DFT results

[PET-OMat-S+D3(BJ) (machine-learned potential)] B20 CoSi in P213, #198: min. optical phonon freq. at Γ (imag. as negative) = 198.6 cm-1
[MACE-MPA-0 (machine-learned potential)] BN, 2D sheet, biaxial strain ε∥ = +0.75%: min. optical phonon freq. at Γ (imag. as negative) = 541.1 cm-1
[SevenNet-0 (machine-learned potential)] InAuO in P4/mmm (remark: doubtful: it relaxed to a cell whose proportions differ from the given one's by over 8%): min. optical phonon freq. at Γ (imag. as negative) = -60.94 cm-1
[GGA-PBE] cadmium iodide CdI2, 2D sheet, biaxial strain ε∥ = +2.25%: min. optical phonon freq. at Γ (imag. as negative) = 44.44 cm-1
[GGA-PBEsol] Ge in Ia-3, at 4 GPa: min. optical phonon freq. at Γ (imag. as negative) = 65.98 cm-1
[LDA] SrScGeH in P-6m2, #187: min. optical phonon freq. at Γ (imag. as negative) = 102.7 cm-1
[GGA-PBE] rubidium platinum germanide Rb2PtGe2 in P-3m1, #164: min. optical phonon freq. at Γ (imag. as negative) = 14.79 cm-1
[LDA] molybdenum sulfide MoS2, 2D sheet, +1.6% in-plane uniaxial strain perpendicular to the shortest lattice vector: min. optical phonon freq. at Γ (imag. as negative) = 287.0 cm-1
[SevenNet-l3i5+D3(BJ) (machine-learned potential)] AgYF2I2 in R3m, #160: min. optical phonon freq. at Γ (imag. as negative) = -58.48 cm-1
[GGA-PBEsol] fluorite-type SrCl2 in Fm-3m, +2% biaxial strain in the (001) plane: min. optical phonon freq. at Γ (imag. as negative) = 129.1 cm-1, mean high-frequency relative permittivity = 2.973, n∞ (orientational average) = 1.724, double refraction (ne − no) = -0.005; vs lab value: unstrained SrCl2 (Fm-3m): electronic permittivity 2.86 (Lorentz-oscillator analysis of infrared reflectivity), refractive index 1.65 (at 589 nm)
[GFN1-xTB (tight binding)] Al6P5As in Pmm2, #25: min. optical phonon freq. at Γ (imag. as negative) = 68.83 cm-1
[GFN1-xTB (tight binding)] tin carbide SnC7 in P-43m, #215: min. optical phonon freq. at Γ (imag. as negative) = 294.3 cm-1
[SevenNet-l3i5 (machine-learned potential)] titanium tantalum niobium silicide TiTaNbSi6 in P2, #3: min. optical phonon freq. at Γ (imag. as negative) = 106.5 cm-1
[PBEsol+D3] BiSbS3 in R3m: min. optical phonon freq. at Γ (imag. as negative) = 56.62 cm-1
[PET-OMat-S (machine-learned potential)] tantalum iron silicide TaFe6Si6 in P6/mmm, #191 (remark: not the ground state): min. optical phonon freq. at Γ (imag. as negative) = 115.8 cm-1
[GGA-PBE] ordered PbZr0.5Ti0.5O3 in Pmm2, #25: min. optical phonon freq. at Γ (imag. as negative) = 45.20 cm-1, mean high-frequency relative permittivity = 6.145, n∞ (orientational average) = 2.479; vs lab value: PbZr0.5Ti0.5O3 (alloy, P4mm): refractive index 2.54 (film, ellipsometry at 633 nm); PbZr0.5Ti0.5O3 (perovskite, P4mm): electronic permittivity 5.64 (film, spectroscopic ellipsometry)